DFT results

r2SCANh predicts that cubic SnSi₂₆C₂₇ (F4̄3m) has an atomic volume of 10 Å³ per atom. r2SCAN+rVV10 gives LiZnGe (P-6m2) an atomic volume of 16 Å³ per atom. As measured, it has a volume of 16.49 Å³/atom (diffraction).